Computed values

Formula & Symmetry & System & measured & Functional & Remark & Result \\
\hline
Y3Ni6Al2 & Im-3m & Sn substituting for Al, 1 in 8 & - & AM05 & doubtful: it includes the strain energy of another functional's geometry & substitution energy 0.26 eV \\
V10Mn & C2/m & (001) surface, film 14.6 angstroms in thickness & - & HISS & - & work function Φ 3.89 eV \\
Fe4Pt5Ni4 & I4/m & (101) surface, film 10.3 angstroms in thickness & - & r2SCAN meta-GGA & - & work function Φ 4.70 eV \\
Hf2Zr3Se4Te6 & Cm & - & - & r2SCAN meta-GGA & doubtful: it includes the strain energy of another functional's geometry & formation energy per atom -1.24 eV/atom \\
Ta2Ru & I4/mmm & (001) surface, film 9.7 angstroms in thickness & - & DFT (PBEsol) & - & N(E) within ~0.2 eV of E_F 1.352 states/eV per atom \\
CaBi2O4 & R-3m & isolated sheet, thickness of 2 layers & - & DFT-LDA & - & CBM depth below vacuum 2.35 eV \\
PtNi2Cu3 & P3m1 & (11-20) surface, film 3.9 angstroms in thickness & - & r2SCAN meta-GGA & - & net magnetic moment μ 0.33 μB per atom \\
Mg4IrCu2 & R-3m & (0001) surface, film 7.0 angstroms in thickness & - & TASK & - & computed bandgap 0.00 eV \\
Ir2NiO6 & P4_2/mnm & (001) surface, film 9.2 angstroms in thickness & - & BEEF-vdW & doubtful & work function Φ 5.45 eV \\
MgZn3O4 & Cmcm & (100) surface, film 7.8 angstroms in thickness & - & HSE06 hybrid DFT & doubtful: it includes the strain energy of another functional's geometry & γ_surf 3.15 J/m^2 \\
Mo3S2Se3Te & Cm & isolated sheet, 1 layer thick & - & HSE06+D3(BJ) & - & computed bandgap 1.93 eV \\
AgZn4 & C2/m & - & - & r2SCAN meta-GGA & - & average volume per atom 14.8 Å^3/atom \\
stannite Cu2HgSnTe4 & - & Co_Hg, site fraction 1/4 & - & HSE06 hybrid DFT & - & computed energy gap between occupied and unoccupied states 0.193 eV; total magnetic moment per cell 3 Bohr magnetons; largest atomic spin magnetic moment 2.530 Bohr magnetons \\
LaCoN3 & C2/m & Fe_Co, with 25% iron & - & r2SCAN meta-GGA & doubtful & lattice parameter a 10.75 angstrom; unit-cell parameter b 4.034 angstrom; c-axis length 7.457 angstrom; average of the 3 shortest interatomic distances from the doping site 1.795 angstrom; relative change in mean atomic volume 0.312 % \\
Mn2V2O7 (manganese pyrovanadate) & P-1 & neutral Va_V, supercell size: 66 atoms & undoped Mn2V2O7 (beta, monoclinic thortveitite-like, C2/m): band gap 1.75 eV (powder, UV-vis diffuse reflectance) & HSE12 & - & computed largest gap near E_F 1.621 eV; computed energy gap between occupied and unoccupied states 1.621 eV; total magnetic moment per cell 55 Bohr magnetons; largest atomic spin magnetic moment 4.565 Bohr magnetons \\
Ta3S4 & P6_3/m & (0001) surface, film 6.6 angstroms in thickness & - & r2SCAN meta-GGA & - & γ_surf 1.08 J/m^2 \\